First-principles data

WCoSi (tungsten cobalt silicide) (space group Cmcm, no. 63) by r2SCAN meta-GGA => shear elastic modulus 183 GPa, Young's modulus 459 GPa
rock-salt zirconium carbide by DFT (PBE) => shear elastic modulus 162 GPa, Young's modulus 392 GPa; vs experiment: shear modulus 162 GPa, Young's modulus 407 GPa (single crystal)
ScIr2Sn2 (space group P-3m1) by r2SCAN meta-GGA => shear elastic modulus 63 GPa, Young's modulus 166 GPa
URe3B2 (uranium rhenium boride) (space group P6/mmm, no. 191) by r2SCAN meta-GGA => shear elastic modulus 42 GPa, Young's modulus 121 GPa
Lu2CI (space group P63/mmc) by r2SCAN meta-GGA => shear elastic modulus 58 GPa, Young's modulus 140 GPa
Tl2HgF6 (thallium mercury fluoride) (space group Cmmm, no. 65) by r2SCAN meta-GGA => shear elastic modulus 13 GPa, Young's modulus 36 GPa
intermetallic LaRh (space group Cmcm, no. 63) by r2SCAN meta-GGA => shear elastic modulus 19 GPa, Young's modulus 54 GPa
α-Fe2O3 (space group R-3c) by r2SCAN+U => shear elastic modulus 92.8 GPa, Young's modulus 243 GPa; vs experiment: shear modulus 91 GPa (hematite, 298 K), Young's modulus 200 GPa (hematite, approximate)
Sc3B2H4 (space group R-3m, no. 166) by DFT (PBE) => shear elastic modulus 102 GPa, Young's modulus 242 GPa
antifluorite diberyllium boride (space group Fm-3m, no. 225) by r2SCAN meta-GGA => shear elastic modulus 120 GPa, Young's modulus 283 GPa; vs experiment: shear modulus 130 GPa (ceramic, contains BeO and BeB2 impurities, some porosity)
TmPd2In (space group Fm-3m) by DFT (PBE) => shear elastic modulus 36 GPa, Young's modulus 97 GPa
K3Sc3Zr2O10 (potassium scandium zirconium oxide) (space group Cm, no. 8) by r2SCAN+rVV10 => shear elastic modulus 39.8 GPa, Young's modulus 103 GPa
V2CrB2P2 (space group P6_3/mmc, no. 194) by r2SCAN meta-GGA => shear elastic modulus 179 GPa, Young's modulus 428 GPa
KSi2N3 (space group Cmc2_1, no. 36) by r2SCAN meta-GGA => shear elastic modulus 134 GPa, Young's modulus 328 GPa
CaFe2B6 (calcium iron boride) (space group Immm, no. 71) by r2SCAN meta-GGA => shear elastic modulus 163.2 GPa, Young's modulus 386 GPa
intermetallic TmAuIn (space group P-62m, no. 189) by r2SCAN meta-GGA => shear elastic modulus 46 GPa, Young's modulus 118 GPa